Crystal & Symmetry & Case & experiment & Method & Result \\
\hline
Pd$_{2}$LaGe$_{2}$ & No. 139 & at 8 gigapascals & Pd2LaGe2 (CeAl2Ga2 type, I4/mmm) at ambient pressure: a = 4.338, c = 10.063 Å & DFT-r2SCAN & lattice parameter along the a axis 4.287 Å; ρ 9.008 g cm⁻³; avg. NN distance r$_{NN}$ 2.624 Å; ⟨d$_{NN}$⟩ (La site, 16-fold coordination) 3.277 Å \\
ZrSiO4 & P21/c & - & ZrSiO4 (I41/amd): volume 10.95 Å³/atom (diffraction) & DFT-PBEsol & volume per atom 10 Å³ per atom \\
MoAgP$_{2}$Se$_{6}$ & No. 5 & - & - & r²SCAN+rVV10 & volume per atom 24 Å³ per atom \\
D022 zirconium trialuminide & No. 139 & - & - & DFT-PBE & near-Fermi-level density of states (DOS, window half-width ≈ 0.2 eV) 0.347 states/eV per atom; average band velocity magnitude at E$_{F}$ 5.902 10⁵ m/s \\
La2NiAlO6 & P4/mmm & - & - & DFT-PBEsol & formation energy from the elements -2.9 eV per atom \\
ordered LiMg$_{0.5}$Cd$_{0.5}$ & No. 225 & - & - & DFT-PBE & ρ 3.336 g cm⁻³; avg. NN distance r$_{NN}$ 2.898 Å; lattice parameter along the a axis 6.693 Å; ⟨d$_{NN}$⟩ (Cd site, 8-fold coordination) 2.898 Å \\
TiNb$_{2}$Ta$_{2}$N$_{5}$ & No. 12 & - & - & DFT-PBEsol & formation energy from the elements -1.3 eV per atom \\
Sn$_{3}$CGe$_{2}$ & No. 119 & +1.5% (001) biaxial strain & - & PBEsol+D3 & near-Fermi-level density of states (DOS, window half-width ≈ 0.2 eV) 0.190 states/eV per atom \\